Calculated properties

## Pt7Ge in #225
GFN1-xTB (tight binding) results
elastic constant C11: 170.1 GPa
elastic constant C12: 152.6 GPa
elastic constant C44: -9.28 GPa

## ZnAl2O4 spinel in Fd-3m, +3.6% biaxial strain in the (111) plane
PET-MAD-S 1.6 (machine-learned potential) results
atomic volume: 9.9 Å³ per atom
observed: unstrained ZnAl2O4 (Fd-3m): volume = 9.44 Å³/atom (diffraction)